First-principles data

[r2SCAN] 4H-germanium: calculated density = 5.29 g/cm^3, formation energy with respect to competing phases = 8 meV per atom, E_coh = 3.87 eV per atom [observed: Ge (Fd-3m): cohesive energy 3.85 eV per atom (experimental); Ge (diamond, Fd-3m): density 5.32 g/cm³ (298 K)]
[r2SCAN] Cr3Co7Ga6 (P-4m2): max. atomic moment = 2.67 μB, μ_0M = 0.28 T, absolute value of the spin polarization at E_F = 51 %
[r2SCAN] W₂MnCoB₂ (Pmc2₁): calculated density = 13.33 g/cm^3, E_coh = 6.37 eV per atom, density of states at the Fermi level = 0.454 per eV per atom
[r2SCAN+rVV10] magnesium antimonate (Pbcn): net spin moment = 0.0 μB per atom
[r2SCAN+U+rVV10] NiSb₂O₄ (P2₁/c): V/N = 16 A^3/atom [observed: NiSb2O4 (P42/mbc): volume 14.79 Å³/atom (diffraction)]
[r2SCAN+U] AgMoPO₄F₂ (C2): net spin moment = 0.0 μB per atom
[HSE06] AlOsO₄ (P2₁/c): theoretical E_gap = 1.7 eV
[r2SCAN+rVV10] CoC₄ (Pmmm): V/N = 8 A^3/atom
[r2SCAN] antiperovskite Mn₃HgN: theoretical E_gap = 0.0 eV
[r2SCAN] Nb₂V₅Cu₃ (P4/mmm): max. atomic moment = 1.84 μB, μ_0M = 0.00 T, absolute value of the spin polarization at E_F = 0.00 %, lowest energy among non-FM spin configurations, referenced to FM = -77 meV per magnetic atom
[r2SCAN] Ag₃ScO₃ (P-1): formation energy = -1.5 eV per atom
[r2SCAN+rVV10] ScNiAs (P-62m): net spin moment = 0.0 μB per atom
[r2SCAN] Fe₂Al₅Ge₃ (Cm): theoretical E_gap = 0.0 eV
[r2SCAN+rVV10] Bi₂ZrO₅ (P2₁/c): V/N = 14 A^3/atom
[r2SCAN] TaNbOs₈ (C2): V/N = 15 A^3/atom
[r2SCAN+U] Cs₃NiF₇ (P4/mbm): calculated density = 4.62 g/cm^3, formation energy with respect to competing phases = -2 meV per atom
[RPBE against the same mixture relaxed again] Ba₂CaRuSb₃ (P2₁/m), compare: mixture: ΔE_RPBE vs. competing-phase mixture = 82 meV per atom
[r2SCAN+rVV10] CrPoI (P-3m1): V/N = 31 A^3/atom
[r2SCAN+rVV10] MgCO3·5H2O (P-1): calculated density = 1.92 g/cm^3, E_coh = 4.13 eV per atom
[r2SCAN] SrTh₂H₆ (P-3m1): V/N = 14 A^3/atom
[PBEsol] Sr₇LaHf₂V₆O₂₄ (R-3m): max. atomic moment = 0.62 μB, μ_0M = 0.00 T, absolute value of the spin polarization at E_F = 0.00 %, lowest energy among non-FM spin configurations, referenced to FM = -14 meV per magnetic atom
[r2SCAN] AgCuPdO₂ (P2): calculated density = 8.09 g/cm^3, formation energy with respect to competing phases = 27 meV per atom, E_coh = 3.85 eV per atom, density of states at the Fermi level = 0.09 per eV per atom
[r2SCAN+U] LiNiO2 (Cc): V/N = 8 A^3/atom
[r2SCAN] Y₂ZnGeO₆ (P2₁/c): V/N = 13 A^3/atom